Relaxed structures from a DFT study of Ge on Mo's site in MoSe2 (P63/mmc)

They can include metastable forms and reference structures, such as a clean host or a free molecule. Learned potentials proposed many of the starting structures, and made any amorphous part.

A periodic cell (GeMo17Se36, charge +2), relaxed in DD-RSH-CAM:
54
Lattice="9.916 0 0 4.958 8.5875 0 0 0 13.0926" pbc="T T T"
Se 8.3 6.702 1.526
Se 11.544 6.707 1.547
Se 1.736 0.879 1.646
Se 4.974 0.929 1.554
Se 6.62 3.806 1.642
Se 9.895 3.94 1.648
Se 4.957 6.681 1.632
Se 8.205 0.913 1.65
Se 3.269 3.795 1.652
Ge 9.944 1.932 3.235
Mo 3.439 1.848 3.264
Mo 6.492 1.866 3.284
Mo 4.952 4.763 3.267
Mo 8.192 4.925 3.265
Mo 11.59 4.92 3.266
Mo 6.702 7.493 3.26
Mo 13.133 7.542 3.254
Mo 9.919 7.637 3.265
Se 1.727 0.88 4.865
Se 8.209 0.916 4.878
Se 3.267 3.795 4.88
Se 6.623 3.812 4.897
Se 9.897 3.921 4.866
Se 4.956 6.682 4.893
Se 4.963 0.919 4.984
Se 8.296 6.704 5.001
Se 11.551 6.707 4.98
Se 3.305 1.908 8.166
Se 6.612 1.906 8.165
Se 9.915 1.907 8.166
Se 4.957 4.769 8.166
Se 8.263 4.769 8.165
Se 11.567 4.769 8.166
Se 6.606 7.632 8.167
Se 9.915 7.632 8.174
Se 13.224 7.635 8.165
Mo 1.656 0.958 9.801
Mo 4.966 0.962 9.8
Mo 8.268 0.957 9.801
Mo 3.309 3.819 9.8
Mo 6.615 3.821 9.797
Mo 9.921 3.82 9.801
Mo 4.964 6.682 9.803
Mo 8.262 6.679 9.801
Mo 11.579 6.683 9.801
Se 3.304 1.907 11.435
Se 6.614 1.909 11.436
Se 9.915 1.906 11.436
Se 4.957 4.769 11.434
Se 8.26 4.767 11.434
Se 11.57 4.769 11.434
Se 6.61 7.631 11.436
Se 9.915 7.631 11.427
Se 13.222 7.633 11.436
